Simulation summary

Within PBEsol, the (100) surface of HfO2 in P42/nmc (7.1 Å film) is found to have a surface energy γ of 1.15 J/m2.

The (112̄0) facet of indium gallium magnesium oxide InGaMgO₄ in R3m, rhombohedral (film thickness 8.4 Å) was studied in HSE06, where its calculated min. direct gap equals 3.350 eV.

Within PET-MAD-S 1.6 (machine-learned potential), substitutional Br on the Se site in MoTiSeTe₃ in P3m1, trigonal (1 in every 4 substituted) (remark: doubtful: it includes the strain energy of another functional's geometry) is found to have an energy of substitution of 0.67 eV.

Within PBE, a neutral vacant Mo site in Mo-Ru-Co compound MoRu₂Co in P4/mmm, tetragonal (32-atom supercell, referenced to the pure elements) is found to have a defect formation energy of 2.97 eV.

SnSiO₄ in P2₁, monoclinic was studied in BLYP (remark: doubtful: it relaxed to a cell whose proportions differ from the given one's by over 8%), where its electron band mass equals 0.58 m_e.

The (100) facet of cadmium mercury telluride Cd₄HgTe₅ in I4̄, tetragonal (film thickness 10.3 Å) was studied in PBE0@PBE, where its calculated band gap equals 2.36 eV. Experiment gives bulk Cd4HgTe5 (alloy, F-43m) a band gap of 1.05 eV (300 K, optical transmission).

Ta4N5 in I4/m was studied in r2SCAN, where its DOS within ~0.4 eV of EF equals 0.182 states/eV per atom.

Within PBE, LiNaSi₄N₆ in Cm, monoclinic is found to have a hole effective mass (harmonic mean over directions) of 2.271 m_e.

Within PBE+D3(BJ), a sheet of InTeI in P2₁/c, monoclinic (1 monolayer) is found to have an electron band mass of 1.40 m_e.

A neutral vacant Nb site in YNbO₄ (yttrium orthoniobate) in P2/c, monoclinic (24-atom supercell, referenced to the pure elements) was studied in r2SCAN (remark: doubtful: it includes the strain energy of another functional's geometry), where its defect formation energy equals 17.96 eV.

Neutral Al on the Sb site in Al₂PSb in P4̄m2, tetragonal (32-atom supercell, referenced to the pure elements) was studied in PBE (remark: doubtful: it includes the strain energy of another functional's geometry), where its defect formation energy equals 2.25 eV.

A neutral vacant Cr site in MnCr₂O₄ (manganese(II) chromite) in F4̄3m, cubic (28 atoms/cell) was studied in r2SCAN, where its net magnetic moment of the simulation cell (spin only) equals 18 μ_B and its maximum atom-resolved spin moment equals 3.903 μ_B.

Within PBE, PbSiGe₂ in R3m, rhombohedral is found to have a formation enthalpy of 0.23 eV atom⁻¹.

LiBiO₃ (lithium bismuthate) in R3̄, rhombohedral was studied in PBE (remark: doubtful), where its ε∞ (isotropic average) equals 5.067 and its isotropically averaged refractive index n(λ → ∞) equals 2.251.

The (100) surface of ZrTiO4 in C2 (7.3 Å film) was studied in PBEsol, where its calculated min. direct gap equals 3.133 eV. Experiment gives bulk ZrTiO4 (alloy, Pbcn) a band gap of 3.65 eV (diffuse reflectance at room temperature).

Substitutional Hf on the Ti site in titanium molybdenum nitride TiMoN₂ in P3̄m1, trigonal (1 in every 9 substituted) was studied in PBEsol, where its cell length a equals 2.845 Å, its c lattice constant equals 5.558 Å, its mean dopant-site bond length (CN = 6) equals 2.167 Å and its change in average atomic volume equals 1.337 %.